Calculated properties

aluminum nitride, two-dimensional crystal / GGA-PBE / theoretical electronic band gap 2.90 eV
KLaTi2O6 (No. 38) / GGA-PBE / theoretical electronic band gap 2.11 eV
B4 magnesium selenide / GW (G0W0@PBE) / theoretical electronic band gap 3.98 eV; vs experiment: MgSe (zinc blende, F-43m): band gap 4.05 eV (300 K)
BaSrZr2O6 (No. 123) / HSE06@PBE / theoretical electronic band gap 5.10 eV
copper silver selenide (No. 63), +1.8% shear strain between [001] and [100] / PBEsol0 / theoretical electronic band gap 1.27 eV
TiPtSi (No. 216) / GW (G0W0@PBE) / theoretical electronic band gap 1.29 eV
NaSbSeTe, sheet, -2.4% uniaxial strain along a shortest lattice vector / rev-vdW-DF2 / theoretical electronic band gap 0.28 eV
Mn2IrCu (Pmmm), +1.2% uniaxial strain along [100] / GGA-PBE / theoretical electronic band gap 0.00 eV
Li2Mn3VO8 (No. 12) / vdW-DF / theoretical electronic band gap 0.00 eV
K4PCl (No. 187) / GGA-PBEsol / theoretical electronic band gap 0.32 eV
GaAlN2 (P3m1), +1% biaxial strain in the (0001) plane, other dimensions held / GW (G0W0@PBEsol) / theoretical electronic band gap 4.16 eV
RbInZr2O6 (I-42m) / HSE06@PBE / theoretical electronic band gap 3.13 eV
InAlN2 (No. 160), +1.6% uniaxial strain along [0001] / GGA-PBEsol / theoretical electronic band gap 0.32 eV; vs experiment: Al0.5In0.5N (alloy, wurtzite, P63mc): optical gap 2.56 eV (film, sputtered on sapphire, degenerate n-type 10^20-10^21 cm-3, Burstein-Moss shifted)
Bi2Te (No. 129) / r2SCAN+D3(BJ) / theoretical electronic band gap 0.00 eV
TiNbN2 (No. 123), -0.5% uniaxial strain along [110] / GGA-PBE / theoretical electronic band gap 0.00 eV
Mo2SSe3 (No. 164), +1.5% biaxial strain in the (0001) plane / rVV10 / theoretical electronic band gap 0.41 eV
Ti2SnMoS8 (No. 156) / GGA-PBE / theoretical electronic band gap 0.00 eV
ZrSiC2 (No. 186) / HSE06@PBE / theoretical electronic band gap 1.65 eV
Ti2S3Se (P3m1) / GGA-PBE / theoretical electronic band gap 0.00 eV
Mg3Cd3SeTe5 (No. 156), +1.5% shear strain between [11-20] and [1-100] / HSE06@PBE / theoretical electronic band gap 1.81 eV
CdMgSSe (P3m1) / HSE06@PBE / theoretical electronic band gap 2.51 eV
Ga3As2Sb (No. 8), on the lattice of In3As2Sb / PBE+D4 / theoretical electronic band gap 0.00 eV
SnSi4C (No. 156), +1.6% biaxial strain in the (0001) plane / LDA / theoretical electronic band gap 0.00 eV
WMo3N2 (No. 115), P-4m2 order with 50% unlike pairs / r²SCAN / theoretical electronic band gap 0.00 eV
CdZn3S4 (P3m1) / PBE0@PBE / theoretical electronic band gap 3.28 eV; vs experiment: Cd0.25Zn0.75S (alloy, P63mc): band gap 3.2 eV (film, optical absorption)
tin monoxide (No. 64) / PBE0 / theoretical electronic band gap 2.81 eV; vs experiment: SnO (P4/nmm): band gap 0.7 eV
ruthenium tetroxide (No. 218), at 0.5 GPa / r2SCAN+D3(BJ) / theoretical electronic band gap 2.55 eV
KLi2BN2 (No. 139), +1.5% biaxial strain in the (110) plane, other dimensions held / GGA-PBEsol / theoretical electronic band gap 3.35 eV
Sr3HfZr2O9 (No. 123) / HSE06 / theoretical electronic band gap 4.90 eV
tungsten pentoxide (No. 65), -0.5% biaxial strain in the (001) plane / rev-vdW-DF2 / theoretical electronic band gap 0.00 eV
zinc metastannate (No. 161), +1% biaxial strain in the (0001) plane / HSE06@PBE / theoretical electronic band gap 2.62 eV; vs experiment: unstrained ZnSnO3 (R3c): band gap 3.4 eV
PdAu (No. 139) / WC / theoretical electronic band gap 0.00 eV